Calculations on the (110) surface of zinc-blende GaP (F-43m) (7.7 Å film) with GGA-PBE yield an EA of 4.08 eV. In experiments on it, the electron affinity is 3.74 eV ((110) face, photoemission ionisation energy less the band gap).

Calculations on a (001) slab of rock-salt AgCl (11.1 Å film) with GGA-PBEsol yield an EA of 4.63 eV. Experiment gives AgCl (Fm-3m) an electron affinity of 3 eV.